{"compound": "24R-zinc monosulfide", "method": "CHGNet 0.3.0+D3(BJ) (machine-learned potential)", "volume per atom [Å^3/atom]": 19.6, "experiment": "ZnS (10-layer polytype, P63mc): volume 19.76 Å³/atom (diffraction)"}
{"compound": "Al2SeTe2", "space_group": "R-3m", "method": "LDA", "volume per atom [Å^3/atom]": 24.3}
{"compound": "SnGe7Pb4", "space_group": "Cm", "method": "GGA-PBEsol", "volume per atom [Å^3/atom]": 29.4}
{"compound": "trigonal Re3NbS6Se2", "space_group": "P3m1, No. 156", "method": "LDA", "volume per atom [Å^3/atom]": 17.3}
{"compound": "cubic perovskite Rh3ScB", "method": "PET-MAD-S 1.6 (machine-learned potential)", "volume per atom [Å^3/atom]": 13.7, "experiment": "volume 13.56 Å³/atom (diffraction)"}
{"compound": "orthorhombic NiNa5O4", "space_group": "Pmn21, No. 31", "method": "PBE+U", "volume per atom [Å^3/atom]": 14.2, "experiment": "NiNa5O4 (Pbca): volume 13.64 Å³/atom (diffraction)"}
{"compound": "face-centered cubic platinum", "system": "-1% biaxial strain in the (001) plane", "method": "MEAM (force field)", "volume per atom [Å^3/atom]": 14.9, "experiment": "unstrained Pt (Fm-3m): volume 15.09 Å³/atom (diffraction)"}
{"compound": "rhombohedral Al2CoB6", "space_group": "R-3m, No. 166", "method": "r²SCAN", "volume per atom [Å^3/atom]": 8.2}
{"compound": "chalcopyrite-type LiPN2", "system": "-0.5% biaxial strain in the (001) plane", "method": "GGA-PBE", "volume per atom [Å^3/atom]": 9.5, "experiment": "unstrained LiPN2 (I-42d): volume 9.31 Å³/atom (diffraction)"}
{"compound": "monoclinic Ru2GeSi", "space_group": "P21, No. 4", "system": "-1.5% uniaxial strain along [010]", "method": "PET-OMat-S (machine-learned potential)", "volume per atom [Å^3/atom]": 13.9}
{"compound": "CoCu", "space_group": "P-6m2", "system": "+0.75% biaxial strain in the (10-10) plane", "method": "GGA-PBEsol", "volume per atom [Å^3/atom]": 11.1}
{"compound": "HfSiO4", "space_group": "C2", "method": "SevenNet-l3i5 (machine-learned potential)", "volume per atom [Å^3/atom]": 20.5, "experiment": "HfSiO4 (I41/amd): volume 10.73 Å³/atom (diffraction)"}